Computed values

| crystal | space group | case | method | remark | result | observed |
|---|---|---|---|---|---|---|
| ScCu$_4$Ga$_3$O$_8$ | #10 | silicon substituting for gallium (site 3 of 3), site fraction 1/6 | PBEsol | - | ΔE$_{sub}$ -0.2 eV | - |
| In5Cl3I2 | C2/m | (100) surface, 19.0 Å film | r2SCAN | - | computed smallest direct gap 1.842 eV | - |
| TaWSSe$_3$ | #156 | gallium substituting for tungsten (next to 6 Se), site fraction 1/6 | optB88-vdW | doubtful: it includes the strain energy of another functional's geometry | ΔE$_{sub}$ 3.2 eV | - |
| wurtzite-stannite Cu$_2$HgSiSe$_4$ | - | iron substituting for copper, site fraction 1/8 | r2SCAN | - | net magnetic moment of the simulation cell (spin only) 3.074 Bohr magnetons; largest atomic spin magnetic moment 2.886 Bohr magnetons | - |
| ordered Cd$_{0.4}$Hg$_{0.6}$Se$_{0.4}$Te$_{0.6}$ | #8 | - | r2SCAN | - | computed band gap 0.0 eV | - |
| Ca$_6$Cu$_{14}$MgZn$_2$Ag | #160 | - | PET-OMAD-S (machine-learned potential) | - | V/N 16 Å³/atom | - |
| orthorhombic iron disulfide | - | neutral iron vacancy, 24-atom supercell | r2SCAN | - | computed largest energy gap near the Fermi level 0.625 eV; computed energy gap between occupied and unoccupied states 0.000 eV | - |
| ordered Mg$_{0.5}$Zn$_{0.5}$O | #21 | aluminum substituting for zinc (site 2 of 2), site fraction 1/12 | WC | - | computed largest energy gap near the Fermi level 1.986 eV; computed energy gap between occupied and unoccupied states 0.000 eV | Mg0.5Zn0.5O (alloy): band gap 4.5 eV (film) |
| Mg$_3$Y$_3$IrPt$_2$ | #157 | neutral nitrogen interstitial defect, vs. pure elements, 27 atoms/cell | PBEsol | - | formation enthalpy -1.2 eV | - |
| Hf$_5$Ge$_3$ | #193 | gold substituting for hafnium (15-fold site), site fraction 1/20 | optB88-vdW | - | density of electronic states g(E) within roughly 0.4 eV on either side of the Fermi level 0.505 states/eV per atom | - |
| AgAuO$_3$ | #9 | - | r2SCAN | - | V/N 13 Å³/atom | - |
| ScHf$_3$Zn$_8$ | #156 | - | r2SCAN | - | density of electronic states g(E) within roughly 0.4 eV on either side of the Fermi level 0.802 states/eV per atom | - |
| ceria (CeO2) | Fm-3m | C substituting for O, 6.25% C | WC | doubtful | computed largest energy gap near the Fermi level 0.672 eV | undoped CeO2 (fluorite, Fm-3m): band gap 3.23 eV (diffuse reflectance) |
| YNi$_4$GaAl$_2$ (11$\bar{2}$0) | #166 | 6.0-Å-thick slab | HISS | - | vacuum work function 4.5 eV | - |
| Y$_2$Zn$_6$Ge$_3$ (10$\bar{1}$0) | #189 | 19.4-Å-thick slab | r2SCAN+rVV10 | doubtful: it includes the strain energy of another functional's geometry | surface formation energy 1.4 J/m^2 | - |
| CaCuW$_2$O$_8$ | #2 | neutral copper-on-tungsten antisite defect, vs. pure elements, 36 atoms/cell | PBEsol | doubtful | formation enthalpy 10.6 eV | - |